Computed values

- orthorhombic Cd$_{2}$PdY (112) (Cmcm, No. 63): r2SCAN specific surface energy 1.1 J/m²
- LiSr2Zn (Amm2): r2SCAN rigidity modulus 8 GPa, elastic modulus 21 GPa
- orthorhombic Zn$_{2}$Cd$_{2}$Te$_{3}$Se (Cmm2, No. 35): r2SCAN ΔE$_{f}$ -0.6 eV atom⁻¹
- monoclinic In$_{2}$Pd$_{2}$Y (111) (P2$_{1}$/m, No. 11): r2SCAN work function φ 3.9 eV
- chalcopyrite zinc germanium phosphide (116): r2SCAN specific surface energy 1.0 J/m²
- Pd5Te2 (C2/m), (010) surface, slab: large: RPBE E$_{ads}$ of OOH (RPBE) 3.98 eV
- tetragonal Ga$_{2}$ZnZr$_{2}$ (110) (P4/mbm, No. 127): r2SCAN specific surface energy 1.8 J/m²
- Hg4BeSe5 (I-4), interstitial Li: a hydrogen-like model (on r2SCAN+rVV10's band mass) (remark: a hydrogen-like estimate) position of the defect's donor level below E$_{CBM}$ 0.00 eV, deepest defect transition level, from the nearer of the VBM and CBM 0.00 eV
- KNa2Bi (Fm-3m): r2SCAN net magnetization 0.0 μ_B/atom
- beta-lanthanum scandium borate: HSE06 computed electronic band gap 6.4 eV
- chalcopyrite magnesium germanium phosphide: HSE06+D3 net magnetization 0.0 μ_B/atom
- TmRu2Si2 (I4/mmm): r2SCAN bulk modulus B 169 GPa
- orthorhombic Rb$_{2}$Te$_{3}$ (Pnma, No. 62): HSE06 computed minimum direct energy gap 1.62 eV, computed fundamental gap including spin–orbit effects 1.35 eV
- hexagonal SnGaSr (10-14) (P6$_{3}$/mmc, No. 194): r2SCAN ΔE$_{ads}$ of undissociated H$_{2}$O at the r²SCAN level -0.79 eV
- orthorhombic GaZn$_{2}$O$_{2}$N (Cmc2$_{1}$, No. 36): r2SCAN+rVV10 net magnetization 0.0 μ_B/atom
- Sc5GaS4 (I4/m): r2SCAN rigidity modulus 64 GPa, elastic modulus 156 GPa
- trigonal Sn$_{3}$In$_{2}$ZnAu$_{4}$ (P3m1, No. 156): r2SCAN rigidity modulus 17 GPa, elastic modulus 47 GPa
- triclinic SnZr$_{15}$Ca$_{16}$O$_{48}$ (P-1, No. 2): r2SCAN0 net magnetization 0.0 μ_B/atom
- TlSn4S8 (C2/m): r2SCAN+rVV10 net magnetization 0.0 μ_B/atom
- CdZn4Se5 (I-4m2): HSE06+D3 computed electronic band gap 2.2 eV [expt.: Cd0.2Zn0.8Se (alloy, zincblende, F-43m): band gap = 2.37 eV (film, 300 K, spectroscopic ellipsometry)]
- tetragonal In$_{4}$NiMg (110) (I4/mcm, No. 140), nonmagnetic calculation: r2SCAN work function φ 4.0 eV
- monoclinic osmium digermanide (110) (C2/m, No. 12): r2SCAN work function φ 4.8 eV
- tetragonal ScLaGe (001) (I4/mmm, No. 139): r2SCAN specific surface energy 0.6 J/m²
- Rb2SnP2 (Ibam): r2SCAN mean atomic volume 34 Å³/atom
- tetragonal MnSrGe (P4/nmm, No. 129): r2SCAN ΔE$_{f}$ -0.6 eV atom⁻¹
- monoclinic Fe$_{7}$Zr$_{2}$ (C2/m, No. 12): r2SCAN E$_{surf}$ for the lowest-energy termination of the most easily formed face 2.17 J/m², electron work function for the energetically most favorable surface orientation and termination 4.58 eV
- trigonal Ir$_{3}$Ti$_{2}$Li (10-14) (P-3m1, No. 164): r2SCAN work function φ 3.9 eV
- Ba2CoF6 (Cmce): r2SCAN ΔE$_{f}$ -3.5 eV atom⁻¹
- trigonal lanthanum borogermanate (P3$_{1}$, No. 144): HSE06 computed electronic band gap 6.1 eV
- monoclinic FeNi$_{15}$Si$_{8}$O$_{32}$ (C2/m, No. 12): HSE06 (remark: the magnetic order is undecided) largest local moment 3.47 μB, saturation magnetisation μ_0M_s 0.04 T, min(E$_{non}$-FM) − E$_{FM}$ -1 meV per magnetic atom
- rhombohedral calcium hafnate (10-14) (R-3, No. 148): r2SCAN specific surface energy 1.1 J/m²
- tetragonal Al$_{2}$Co$_{3}$Mn (110) (P4/mmm, No. 123): PET-MAD adsorption energy of intact N$_{2}$ from a machine-learned potential, with geometries optimized by the same potential -1.08 eV